HSE06@PBE run on HfSSe in #12, two-dimensional structure, 2 monolayers finished: conduction band minimum below the vacuum level = 4.68 eV
rSCAN run on (001) CdCl2 surface in #58, 5.8 Å thick film finished: conduction band minimum below the vacuum level = 4.61 eV
HSEsol run on theta-Al2O3 in C2/m, (100) surface, 5.8 Å film finished: conduction band minimum below the vacuum level = 2.45 eV [measured: Al2O3 (amorphous): electron affinity = 3 eV]
HSE06 run on Pt3SSe5 in #157, two-dimensional structure, 2 monolayers (remark: doubtful) finished: conduction band minimum below the vacuum level = 4.66 eV
HSE06 run on (11-20) CdPbSeTe surface in #160, 8.5 Å thick film finished: conduction band minimum below the vacuum level = 3.61 eV
PBE0@PBE run on (010) ordered Ge0.5Si0.5O2 surface in #7, 5.1 Å thick film finished: conduction band minimum below the vacuum level = 3.11 eV
HSE06@PBE run on (11-20) ordered Ga0.5Al0.5Sb surface in #160, 8.6 Å thick film finished: conduction band minimum below the vacuum level = 3.79 eV
LDA run on BN in #187, two-dimensional structure, 2 monolayers (remark: doubtful) finished: conduction band minimum below the vacuum level = 2.03 eV [measured: BN (cubic, F-43m): electron affinity = -0.3 eV]
PBE run on (010) ordered Hf0.5Zr0.5O2 surface in #11, 7.2 Å thick film finished: conduction band minimum below the vacuum level = 2.35 eV
HSE06@PBE run on (100) monoclinic Ga2O3 surface, 12.1 Å thick film finished: conduction band minimum below the vacuum level = 4.74 eV [measured: electron affinity = 4 eV (single crystal, (100) face, photoemission spectroscopy)]
PBE0@PBE run on ordered SnS1.5Se0.5 in #8, two-dimensional structure, 2 monolayers (remark: doubtful) finished: conduction band minimum below the vacuum level = 4.61 eV
PBEsol run on GaAl2As3 in Imm2, (010) surface, 18.1 Å film finished: conduction band minimum below the vacuum level = 4.32 eV
LDA run on (001) MgO surface in #225, 8.5 Å thick film finished: conduction band minimum below the vacuum level = 1.34 eV [measured: MgO (Fm-3m): electron affinity = 0.85 eV]
PBEsol run on SiO2, (110) film, about 11 Å thick finished: conduction band minimum below the vacuum level = 4.41 eV
HSE06 run on GeBiSbTe4 in #160, two-dimensional structure, 1 ML (remark: doubtful) finished: conduction band minimum below the vacuum level = 4.86 eV
r²SCAN run on wurtzite GaN in P63mc, (10-10) surface, 5.5 Å film finished: conduction band minimum below the vacuum level = 3.66 eV [measured: electron affinity = 4.06 eV ((10-10) face, scanning tunnelling spectroscopy in vacuum)]
RPBE+D3 run on ordered In0.5Ga0.5S in #186, two-dimensional structure, 2 monolayers (remark: doubtful) finished: conduction band minimum below the vacuum level = 4.79 eV
RPBE run on (11-20) ordered Sn0.5Ge0.25Si0.25 surface in #160, H-terminated 8.7 Å slab finished: conduction band minimum below the vacuum level = 3.42 eV
LDA run on (001) Al4SiO8 surface in #12, 14.8 Å thick film finished: conduction band minimum below the vacuum level = 4.44 eV
BLYP run on HfSnO3 in #148, two-dimensional structure, 2 monolayers (remark: doubtful: the result may have an error that comes from the set-up or the analysis) finished: conduction band minimum below the vacuum level = 2.36 eV
PBE+D3(BJ) run on ordered InSbS1.5Te1.5 in #8, two-dimensional structure, 1 ML (remark: doubtful) finished: conduction band minimum below the vacuum level = 4.83 eV
HSEsol run on Hf2ZrS6, neutral S vacancy (next to 3 Hf) in a sheet, 27-atom cell finished: conduction band minimum below the vacuum level = 4.82 eV
r²SCAN run on GeSSe in #156, two-dimensional structure, 1 ML (remark: doubtful) finished: conduction band minimum below the vacuum level = 5.91 eV
r2SCAN+rVV10 run on 3R-MoS2, two-dimensional structure, 1 ML finished: conduction band minimum below the vacuum level = 4.23 eV [measured: MoS2 (P63/mmc): electron affinity = 4 eV]